| Crystal | Symmetry | experiment | Functional | Atomic volume [Å³/atom] |
|---|---|---|---|---|
| Ba₂GaTaO₆ | Fm-3m, cubic | - | DFT-HSE06 | 13.0 |
| Zn4Al13O22(NO2)2F | P-1 | - | r2SCAN+rVV10 | 9.7 |
| Rh₆VO₄(PO₄)₅ | Imm2, orthorhombic | - | DFT-r2SCAN | 12.5 |
| MgCd5As4 | Pmmn | - | r2SCAN+rVV10 | 25.1 |
| ZnInAlAs2Se | Cm | - | DFT-HSE06 | 24.8 |
| La₂Ga₂As | R-3m, rhombohedral | - | r2SCAN+rVV10 | 25.9 |
| Be₂Al₂O₅ | Pna2₁, orthorhombic | - | DFT-r2SCAN | 9.5 |
| RePt₃ | R-3m, rhombohedral | - | DFT-r2SCAN | 15.1 |
| Ru₃OsGa₄Al₄ | C2, monoclinic | - | DFT-r2SCAN | 13.8 |
| Ge₂As₃P | Pmm2, orthorhombic | - | DFT-HSE06 | 25.9 |
| Rb₂HgZn₂GeTe₆ | C2/c, monoclinic | - | DFT-r2SCAN | 36.2 |
| Zr₄Pd₂O | Fd-3m, cubic | volume 17.24 Å³/atom (diffraction) | DFT-PBEsol | 17.0 |